Calculated properties

magnesium silicon nitride (MgSiN2) in R3m
functional: HSEsol
calculated direct band gap: 2.639 eV
expt.: MgSiN2 (Pna21): smallest direct gap 6.35 eV (film, optical transmittance)

Bi2TeO6 in R-3
functional: PBE+D3(BJ)
calculated direct band gap: 2.806 eV

4H-silicon carbide in P6_3mc, 9 GPa
functional: PBE+D4
calculated direct band gap: 3.534 eV
expt.: SiC (cubic, F-43m) at ambient pressure: smallest direct gap 6.0 eV (300 K)

calcium orthostannate (Ca2SnO4) in Pbam, same cell size and shape as Ca2PbO4
functional: HSE06@PBE
calculated direct band gap: 4.116 eV
expt.: unstrained Ca2SnO4 (Pbam): band gap 5.05 eV

GeSi3 in Pmn2_1, (010) biaxial strain, ε = +1.5%
functional: HSE06@PBE
calculated direct band gap: 1.073 eV

Ga3AlN4 in P-43m, -1% uniaxial strain along [111]
functional: HSE06@PBE
calculated direct band gap: 3.407 eV
expt.: Ga3AlN4 (alloy, P63mc): band gap 3.95 eV (film, 106 nm, 300 K, spectroscopic ellipsometry)

Rh2CaO4 in Fd-3m, +4.5% shear deformation between [001] and [110]
functional: HSE06@PBE
calculated direct band gap: 2.974 eV

Al5Sb4Bi in R3m
functional: PBE0
calculated direct band gap: 1.937 eV

alpha-cristobalite-like carbon dioxide
functional: HSE06@PBE
calculated direct band gap: 9.201 eV

sinoite (disilicon dinitride oxide), uniaxial ε_[001] = +2%, ε⊥ = 0
functional: HSE06@PBE
calculated direct band gap: 6.315 eV

Cd4SSeTe2 in P3m1, -1% uniaxial strain along [0001]
functional: WC
remark: doubtful: the gap is so narrow that the bands may be crossed or inverted
calculated direct band gap: 0.103 eV

Mg3ZnSn2O8 in R-3m
functional: PBEsol+D3(BJ)
calculated direct band gap: 1.248 eV